Compound & Space group & Case & Theory & Remark & Result & experiment \\
\hline
SrRh2As2 & P21/c, No. 14 & (100) surface, slab thickness = 8.4 Å & hybrid DFT (HSE06) & doubtful: it includes the strain energy of another functional's geometry & specific surface energy 0.77 J/m2 & - \\
InGaSSe & P3m1 & sheet, 2 layers & HSE06+BSE & - & ground-state direct-exciton binding energy 0.378 eV; lowest dipole-allowed exciton energy 1.732 eV & - \\
WMo2Ge3Si3 & Cm, No. 8 & Mn_Mo (next to 6 Ge and 4 Si), 1 out of 6 & DFT (LDA) & doubtful: it includes the strain energy of another functional's geometry & energy of substitution 1.01 eV & - \\
LaSe2 (lanthanum diselenide) & C2/m, No. 12 & - & DFT (r2SCAN) & - & theoretical largest energy gap near the Fermi level 1.559 eV; theoretical HOMO-LUMO gap 1.559 eV & LaSe2 (P21/c): band gap = 1.06 eV (film, optical transmission) \\